DFT results

compound & symmetry & case & observed & theory & remark & result \\
\hline
TiV$_{2}$Mo & - & (110) surface slab, about 9 Å thick, with Hf for the outermost Ti & - & DFT-PBEsol & - & mean distance to the nearest neighbour 2.544 Å; height between the outermost atoms 7.018 Å; distance from a replaced site to the nearest atom of the rest of the film 2.742 Å \\
Ti$_{3}$TaSn$_{2}$ & P$\bar{3}$m1 & neutral V$_{Ta}$, 54-atom cell, from the pure elements & - & DFT (r2SCAN) & - & formation energy 1.59 eV \\
ScGaAlN$_{3}$ & Cmc2$_{1}$ & Mg$_{Sc}$, 1 in 4 & - & PET-OMat-S+D3(BJ) (machine-learned potential) & - & substitution energy 2.94 eV \\
Ca$_{2}$CuSb & I4/mmm & - & - & SevenNet-l3i5+D3(BJ) (machine-learned potential) & - & bulk modulus 51 GPa \\
WCoPt & Imm2 & neutral W-on-Pt antisite, 27-atom cell, from the pure elements & - & PET-OMat-S (machine-learned potential) & - & formation energy 1.27 eV \\
NbRu3Ge2 & P4/mmm & - & - & mBEEF & - & density of states within about 0.2 eV of the Fermi level 0.545 states/eV per atom \\
Ti$_{2}$TaSiGe$_{5}$ & C2 & - & - & DFT-PBEsol & - & longitudinal speed of sound in a polycrystal 6.099 km/s; transverse speed of sound in a polycrystal 3.784 km/s; elastic Debye temperature 500.6 K \\
ordered SnS$_{1.2}$Se$_{0.8}$ & P$\bar{3}$m1 & neutral V$_{Se}$ (site 2 of 2), 45-atom cell & undoped SnS1.2Se0.8 (alloy, P-3m1): optical gap 1.71 eV (300 K, piezoreflectance) & HSE06+D3(BJ) & - & calculated widest gap near the Fermi level 0.912 eV; calculated gap between filled and empty levels 0.912 eV \\
HfZr$_{2}$S$_{3}$Se$_{3}$ & Cm & atomically thin sheet, 1 layer & - & HSE06+D3(BJ) & doubtful & ionization energy 6.37 eV \\
MnFeAs & F-43m & (110) surface, 5.7 Å film & - & DFT (r2SCAN) & doubtful & net magnetic moment 1.77 μB/atom \\
SnPtS$_{3}$Se & C2/m & neutral S$_{Se}$, 48-atom cell & - & GW (G0W0@PBEsol) & - & calculated widest gap near the Fermi level 1.387 eV; calculated gap between filled and empty levels 1.387 eV \\
MnCoPdNi & P4$_{2}$/mmc & Al$_{Co}$, 1 in 8 & - & SevenNet-0 (machine-learned potential) & - & substitution energy -1.68 eV \\
In3GaP4 & I-42m & (100) surface, 11.5 Å film & - & DFT (r2SCAN) & - & ionization energy 5.50 eV \\
TiPd$_{7}$ & Fm$\bar{3}$m & neutral V$_{Ti}$, 32-atom cell & - & DFT-PBEsol & - & density of states within about 0.4 eV of the Fermi level 1.123 states/eV per atom \\
La$_{2}$AuCu & - & (110) surface slab, about 8 Å thick (on the ordered crystal's own axes), with Pt for the outermost Au & - & DFT (r2SCAN) & - & work function 2.91 eV \\
HfZr$_{2}$TiN$_{4}$(110) & P4mm & 6.7 Å film & - & DFT-PBEsol & - & work function 2.36 eV \\
LaRuGe$_{3}$(100) & I4mm & 4.4 Å film & - & r2SCAN+SOC & - & work function 4.20 eV \\
NaMgSb & P4/nmm & (101) surface, 11.8 Å film & - & WC & doubtful: it includes the strain energy of another functional's geometry & surface energy 0.65 J/m2 \\
TaNiP(010) & Pnma & 3.6 Å film & - & hybrid DFT (HSE06) & - & calculated band gap 0.00 eV \\
RuCuGa2 & P4/mmm & - & - & DFT (r2SCAN) & - & lattice constant a 3.114 Å; lattice constant c 5.540 Å; density 9.399 g/cm³; mean distance to the nearest neighbour 2.599 Å; shortest distance between two atoms 2.596 Å \\
Sr2SiO4 & I4/mmm & - & - & DFT (LDA) & - & calculated band gap 4.04 eV \\
MgSn$_{2}$O$_{3}$ & Pmmn & neutral V$_{O}$ (2-fold site), 24-atom cell & - & sX-LDA & - & calculated widest gap near the Fermi level 0.492 eV; calculated gap between filled and empty levels 0.000 eV; net spin moment of the cell 0.000 μB; largest spin moment on one atom 0.000 μB \\
Ta$_{12}$Sn$_{3}$Au & Fm$\bar{3}$ & - & - & hybrid DFT (HSE06) & - & volume 18.3 Å³/atom \\
BaNb2O6 & Pbam & Ge substituting for O (site 3 of 3), 8.33% Ge & - & TPSSh & doubtful & net spin moment of the cell 0.333 μB; largest spin moment on one atom 0.131 μB \\
CaWO$_{4}$ & I4$_{1}$/amd & - & CaWO4 (I41/a): formation enthalpy -392.5 kcal/mol (298 K) & DFT (LDA) & doubtful: it includes the strain energy of another functional's geometry & formation energy -2.88 eV/atom \\
Sr$_{2}$AgO$_{2}$Br & R$\bar{3}$m & - & - & HSE12s & - & calculated smallest direct gap 4.486 eV \\
Sn$_{2}$HfF$_{8}$ & - & atomically thin sheet & - & HISS & - & electron affinity 1.26 eV \\
rocksalt SnSe & - & Nb$_{Sn}$, 1 in 16 & - & hybrid DFT (HSE06) & doubtful: it includes the strain energy of another functional's geometry & substitution energy 0.49 eV \\
Cu$_{9}$GaAl$_{2}$ & P4/mmm & Cd$_{Al}$, 1 in 8 & - & PET-OMat-S (machine-learned potential) & - & substitution energy 1.06 eV \\
Ge & P43212 & Pd substituting for Ge (site 1 of 2), 1 in 48 & - & hybrid DFT (HSE06) & - & calculated gap between filled and empty levels 0.170 eV \\
VZrCN & R-3m & - & - & DFT (r2SCAN) & - & volume 10.6 Å³/atom \\
MnNiCu$_{2}$(100) & I$\bar{4}$m2 & 3.6 Å film & - & hybrid DFT (HSE06) & - & calculated band gap 0.00 eV \\